DFT results

* tetragonal HgGaSe2 (I-42m): rVV10 computed minimum vertical band gap 0.576 eV
* rhombohedral SrAl2ZrO6 (R32): PBEsol computed minimum vertical band gap 3.465 eV
* lead bromide (PbBr2), 2D sheet: PBE0@PBE computed minimum vertical band gap 4.781 eV
* trigonal In6GaAlN8 (P3m1), -1.5% [0001] uniaxial strain: PBE+D4 computed minimum vertical band gap 0.461 eV
* AlNbAs2Br2, 2D sheet: PBE computed minimum vertical band gap 0.762 eV
* MgGeO3 (C2/m): HSE06@PBE computed minimum vertical band gap 4.454 eV; vs lab value: MgGeO3 (Pbca): optical gap = 5.68 eV (polycrystal, 295 K, diffuse reflectance)
* tetragonal Sn4ZnS5 (I4/mmm), at p = 1.5 GPa: r2SCAN+rVV10 (remark: doubtful: the gap is so narrow that the bands may be crossed or inverted) computed minimum vertical band gap 0.705 eV
* rhombohedral ordered Si0.5Sn0.5 (R3m): PBEsol computed minimum vertical band gap 0.370 eV
* orthorhombic ordered Zr0.5Ti0.5O2 (Pmma), (001)-plane biaxial strain: -4.5%: PBE computed minimum vertical band gap 2.633 eV; vs lab value: unstrained Zr0.5Ti0.5O2 (alloy, Pbcn): band gap = 3.65 eV (diffuse reflectance at room temperature)
* α-bismuth monoiodide: r2SCAN+D3(BJ) computed minimum vertical band gap 0.936 eV; vs lab value: band gap = 0.17 eV (roughly, a direct gap, at 80 K, by angle-resolved photoemission, on a single crystal)
* orthorhombic CdTiO2Cl2 (Pmm2): GW (G₀W₀@PBE) computed minimum vertical band gap 4.194 eV
* Rb2SnCl6 (Fm-3m), on the lattice of K2SnCl6: HSE06@PBE computed minimum vertical band gap 3.633 eV; vs lab value: unstrained Rb2SnCl6 (Fm-3m): optical gap = 4.42 eV (powder, diffuse reflectance)
* 2H-tin disulfide, (0001) biaxial strain, ε∥ = +3%, ε⊥ = 0: GW (G₀W₀@PBE) computed minimum vertical band gap 1.966 eV; vs lab value: unstrained SnS2 (P-3m1): smallest direct gap = 2.88 eV (optical measurement)
* trigonal ordered MoS0.5Se1.5 (P3m1): HSE06@PBE computed minimum vertical band gap 1.743 eV
* cubic barium fluoride (Fm-3m): GW (G₀W₀@PBE) computed minimum vertical band gap 9.604 eV; vs lab value: smallest direct gap = 11.0 eV (fluorite, single crystal, Γ15-Γ1 interband transition, above exciton peak, reflection spectra)
* AlAsO4 (I-4): HSE06@PBE computed minimum vertical band gap 6.382 eV
* orthorhombic Mg6CdZnO8 (Cmmm): LDA computed minimum vertical band gap 2.006 eV
* anatase-type tin dioxide, (100)-plane biaxial strain: -4.5%: HSE06@PBE computed minimum vertical band gap 4.327 eV; vs lab value: unstrained SnO2 (rutile, P42/mnm): band gap = 3.7 eV (0 K)
* BVO4 (I-4): vdW-DF computed minimum vertical band gap 2.795 eV
* cubic lead metastannate (PbSnO3) (Pm-3m), keeping the PbTiO3 lattice: PW91 computed minimum vertical band gap 3.061 eV; vs lab value: unstrained PbSnO3 (Fd-3m): band gap = 2.8 eV (powder, UV-vis diffuse reflectance)
* Ca2ZrTiO6 (P4/mmm): PBE computed minimum vertical band gap 1.976 eV
* K2CaC2O6 (R-3m): LDA+U computed minimum vertical band gap 4.327 eV
* monoclinic K2BaSnO4 (C2/m), (100) biaxial strain, ε∥ = +3.6%, ε⊥ = 0: PBE computed minimum vertical band gap 1.564 eV
* monoclinic InGa2AlP4 (Pm), (010)-plane biaxial strain: +1%: HSE06@PBE computed minimum vertical band gap 1.719 eV